Calculated properties

DFT (PBEsol) gives ordered CsCuTe$_{0.75}$Se$_{0.25}$ (Cm) a V/N of 39.2 Å³ per atom.
DFT (PBEsol) gives dicopper tin trisulfide (Imm2) (at 12 GPa) a V/N of 17.4 Å³ per atom. As measured, Cu2SnS3 (Cc) at ambient pressure has a volume of 20.06 Å³/atom (293 K, diffraction).
BEEF-vdW predicts that Zr$_2$NaPTe$_2$ (R$\bar{3}$m) has a V/N of 24.6 Å³ per atom.
EAM (force field) predicts that MoSi2-type AlAu$_2$ (-0.8% uniaxial strain along [110]) has a V/N of 17.4 Å³ per atom.
DFT (PBEsol) predicts that OsAl2 (I4/mmm) has a V/N of 13.8 Å³ per atom.
DFT (PBEsol) gives BaFeTeO6 (P312) (remark: doubtful) a V/N of 14.3 Å³ per atom.
DFT (r2SCAN) predicts that Ba2SnPbO6 (C2/m) (+2% uniaxial strain along [100]) has a V/N of 15.1 Å³ per atom.
LAK gives CdO (Fm-3m) (+1.6% biaxial strain in the (001) plane) a V/N of 14.0 Å³ per atom. In the lab, unstrained CdO (Fm-3m) shows a volume of 12.94 Å³/atom (diffraction).
r2SCAN+D3(BJ) gives TeOF$_2$ (Pca2$_1$) a V/N of 16.1 Å³ per atom. In the lab, TeOF2 (P21) shows a volume of 15.07 Å³/atom (diffraction).
DFT (LDA) predicts that FeSi-type chromium monosilicide has a V/N of 11.6 Å³ per atom. Experimentally, CrSi (P213) has a volume of 12.33 Å³/atom (diffraction).
hybrid DFT (HSE06) gives VMoWC$_3$ (P$\bar{6}$) a V/N of 9.8 Å³ per atom.
PET-OMat-S (machine-learned potential) predicts that Ni$_2$W (Immm) has a V/N of 12.4 Å³ per atom.
DFT (PBEsol) gives HgCa$_2$F$_6$ (Immm) a V/N of 13.6 Å³ per atom.
DFT (r2SCAN) predicts that RbNiH (Cmcm) has a V/N of 21.7 Å³ per atom.
DFT (r2SCAN) predicts that PbSnGe$_3$Si$_3$ (Pm) (-0.8% biaxial strain in the (001) plane) has a V/N of 24.8 Å³ per atom.
DFT (r2SCAN) gives Ni$_2$PtFeB$_2$ (Fmm2) a V/N of 9.8 Å³ per atom.
optPBE-vdW predicts that ordered Sn$_{1.5}$GeSi$_{0.5}$N$_4$ (R3m) (at 1.5 GPa) has a V/N of 11.6 Å³ per atom.
DFT (PBEsol) predicts that ordered Ba$_{0.5}$Sr$_{0.5}$Si$_4$O$_9$ (P312) has a V/N of 12.1 Å³ per atom.
DFT (PBEsol) gives SnMoS$_2$Te$_2$ (C2) (remark: doubtful: it relaxed to a cell whose proportions differ from the given one's by over 8%) a V/N of 33.9 Å³ per atom.
PET-OMAD-S (machine-learned potential) predicts that GaSc$_2$N$_3$ (Pmmn) has a V/N of 10.6 Å³ per atom.
AM05 predicts that ordered Sr$_{0.5}$Ca$_{0.5}$S (R$\bar{3}$m) (+3% biaxial strain in the (10-10) plane) has a V/N of 25.8 Å³ per atom.
DFT (r2SCAN) gives Ga$_3$Ca$_2$Ge (Cm) a V/N of 21.2 Å³ per atom.
PET-MAD-S 1.6+D3(BJ) (machine-learned potential) predicts that MgBa$_2$F$_6$ (I4/mmm) (-0.75% biaxial strain in the (001) plane) has a V/N of 14.4 Å³ per atom.
PET-MAD-S 1.6+D3(BJ) (machine-learned potential) predicts that InTlFr$_2$Br$_6$ (Fm$\bar{3}$m) has a V/N of 38.4 Å³ per atom.